DFT results

- Co3GaC (Pm-3m): SOGGA B0 264 GPa
- Al3GaGe4Se4 (Pm): DD-r2SCANH computed band gap Eg 1.56 eV
- CH7P7O4 (Pc), biaxially strained by +2% in the (100) plane, cell otherwise fixed: DFT-LDA computed band gap Eg 1.14 eV
- Si3CO8 (C2): SevenNet-0+D3(BJ) (machine-learned potential) Hill shear modulus 19.00 GPa, aggregate Young's modulus Y (VRH) 51.01 GPa, isotropic Poisson ratio (VRH) 0.343, longitudinal acoustic velocity (polycrystalline average) 6.032 km s⁻¹, transverse acoustic velocity vT in polycrystalline form 2.952 km s⁻¹, ΘD (elastic) 407.3 K
- NbSi3C4 (R3m): DFT (PBEsol) DOS near EF (about ±0.2 eV) 0.393 states/eV per atom
- rhombohedral perovskite LaNiO3, uniaxial [1-100] strain of -1.2%: DFT (r2SCAN) (remark: doubtful: the cells may differ in a second way, such as a distortion that only some of them made, so their differences needn't come from the stated change) volume 11.1 Å³/atom [lab value: unstrained LaNiO3 (R-3c): volume = 11.25 Å³/atom (diffraction)]
- Mo3Rh (Pm-3n): vdW-DF3-opt1 DOS near EF (about ±0.2 eV) 1.365 states/eV per atom
- C4H12Br4FeP (F-43m), external pressure of 2 GPa: rVV10 net magnetic moment μ 0.23 μ_B/atom